| Compound | Space group | Case | Method | Remark | Result | lab value |
|---|---|---|---|---|---|---|
| SnW3Se6Te2 | Pm | - | PBE+D3(BJ) | - | density of states within about 0.4 eV of the Fermi level 0.262 states/eV per atom | - |
| Au3AgCu4Sn4 | Amm2 | - | r²SCAN | - | density of states within about 0.4 eV of the Fermi level 0.298 states/eV per atom | - |
| NbMoS4 | P-3m1 | +1.6% biaxial strain in the (0001) plane, other dimensions held | r2SCAN+D3(BJ) | doubtful: the average over energy may be far from the value at the Fermi level itself, and can even change the other way | density of states within about 0.4 eV of the Fermi level 0.348 states/eV per atom | - |
| MnFePt2 | Pmmm | - | LDA | - | density of states within about 0.4 eV of the Fermi level 0.739 states/eV per atom; largest spin moment on one atom 3.551 μB | - |
| monoclinic Si7Sn5 | Cm | - | LDA | - | density of states within about 0.4 eV of the Fermi level 0.093 states/eV per atom | - |
| orthorhombic O9Ru2SnSr3 | Cmmm | (001) biaxial strain, ε = -1.5% | GGA-PBEsol | - | density of states within about 0.4 eV of the Fermi level 0.626 states/eV per atom; largest spin moment on one atom 0.002 μB | - |
| monoclinic HfO4W | P21/c | uniaxial [010] strain of -0.5% | LDA | - | density of states within about 0.4 eV of the Fermi level 0.555 states/eV per atom; energy relative to the unstrained cell 0.116 meV/atom; uniaxial stress, positive in tension -0.552 GPa | - |
| hexagonal Fe6LiP4 | P-6m2 | - | WC | - | density of states within about 0.4 eV of the Fermi level 0.929 states/eV per atom; spin polarisation near the Fermi level -37.29 %; largest spin moment on one atom 1.336 μB | - |
| monoclinic O8RuTiW2 | P2/m | (001) biaxial strain, ε = +2% | r²SCAN | - | density of states within about 0.4 eV of the Fermi level 0.432 states/eV per atom | - |
| CoNi | Imma | - | GGA-PBEsol | - | density of states within about 0.4 eV of the Fermi level 1.187 states/eV per atom; spin polarisation near the Fermi level -67.83 %; largest spin moment on one atom 1.634 μB; energy relative to the R-3m order -0.512 meV/atom | CoNi (alloy, Fm-3m): ordered moment = 1.8 μB (for Co, neutron diffuse scattering) |
| PtSe2 | Pa-3 | - | SCAN | - | density of states within about 0.4 eV of the Fermi level 0.576 states/eV per atom | - |
| orthorhombic HfO8TiW2 | Pmmm | - | GGA-PBEsol | - | density of states within about 0.4 eV of the Fermi level 0.585 states/eV per atom | - |
| trigonal C4Ge2Si3Sn3 | P3m1 | - | rev-vdW-DF2 | - | density of states within about 0.4 eV of the Fermi level 0.149 states/eV per atom | - |
| tetragonal CsF6KW | P4/nmm | - | WC | doubtful | density of states within about 0.4 eV of the Fermi level 0.851 states/eV per atom | - |
| TaNbW2As8 | Cm | -2% biaxial strain in the (100) plane | GGA-PBE | - | density of states within about 0.4 eV of the Fermi level 0.322 states/eV per atom | - |
| trigonal Al2C4Mo3Ti3 | P-3m1 | pressurized to 12 GPa | AM05 | doubtful: the average over energy may be far from the value at the Fermi level itself, and can even change the other way | density of states within about 0.4 eV of the Fermi level 0.429 states/eV per atom | - |
| tetragonal B3Cr5 | I4/mcm | - | PW91 | - | density of states within about 0.4 eV of the Fermi level 0.791 states/eV per atom | - |
| SbB2N3 | Amm2 | - | LDA | doubtful | density of states within about 0.4 eV of the Fermi level 0.107 states/eV per atom | - |
| TaSiCSn | P3m1 | - | GGA-PBE | - | density of states within about 0.4 eV of the Fermi level 0.707 states/eV per atom | - |
| trigonal CoIrNi | P3m1 | shear strain of +1.5% between the [0001] and [11-20] directions | GGA-PBE | doubtful | density of states within about 0.4 eV of the Fermi level 1.370 states/eV per atom; largest spin moment on one atom 1.641 μB | - |
| NaVO2 | C2/m | +1.6% biaxial strain in the (100) plane | r2SCAN+rVV10 | - | density of states within about 0.4 eV of the Fermi level 0.433 states/eV per atom; largest spin moment on one atom 1.747 μB; energy relative to the unstrained cell 4.678 meV/atom; mean in-plane stress, positive in tension 4.265 GPa | unstrained NaVO2 (C2/m): ordered moment = 0.98 μB (powder, for V) |
| monoclinic Ag3Au2Co3Sn4 | P2/m | - | GGA-PBEsol | - | density of states within about 0.4 eV of the Fermi level 0.666 states/eV per atom; spin polarisation near the Fermi level -31.73 %; largest spin moment on one atom 0.902 μB | - |
| Sn2GeSiTe8 | Pmmm | - | r2SCAN+rVV10 | - | density of states within about 0.4 eV of the Fermi level 0.679 states/eV per atom | - |
| monoclinic NbS7SeW3 | Pm | biaxially strained by +2% in the (001) plane, cell otherwise fixed | PBE+D3(BJ) | doubtful: the average over energy may be far from the value at the Fermi level itself, and can even change the other way | density of states within about 0.4 eV of the Fermi level 0.228 states/eV per atom | - |
| tetragonal AgCr3N | P-4m2 | - | GGA-PBEsol | - | density of states within about 0.4 eV of the Fermi level 0.870 states/eV per atom; largest spin moment on one atom 2.251 μB | - |
| tetragonal Mn3OSn | P-4m2 | - | GGA-PBE | - | density of states within about 0.4 eV of the Fermi level 0.773 states/eV per atom; largest spin moment on one atom 3.715 μB | - |
| Ta3MoO8 | Immm | at 20 GPa | r²SCAN | - | density of states within about 0.4 eV of the Fermi level 0.223 states/eV per atom; spin polarisation near the Fermi level -7.10 %; largest spin moment on one atom 1.533 μB | - |
| tetragonal Fe2PtRu | P4/mmm | - | GGA-PBEsol | - | density of states within about 0.4 eV of the Fermi level 1.045 states/eV per atom; largest spin moment on one atom 2.509 μB | - |
| cubic CTi2 | - | - | r²SCAN | - | density of states within about 0.4 eV of the Fermi level 0.503 states/eV per atom | - |
| rhombohedral Ce2Zn17 | R-3m | - | r²SCAN | doubtful | density of states within about 0.4 eV of the Fermi level 0.632 states/eV per atom; spin polarisation near the Fermi level 54.66 % | - |
| orthorhombic Mo3Se2SnTe6 | Imm2 | - | r2SCAN+rVV10 | - | density of states within about 0.4 eV of the Fermi level 0.312 states/eV per atom | - |
| Ni4B3 | C2/c | +3% biaxial strain in the (100) plane, other dimensions held | GGA-PBE | - | density of states within about 0.4 eV of the Fermi level 0.466 states/eV per atom; energy relative to the unstrained cell 20.12 meV/atom; mean in-plane stress, positive in tension 11.69 GPa | - |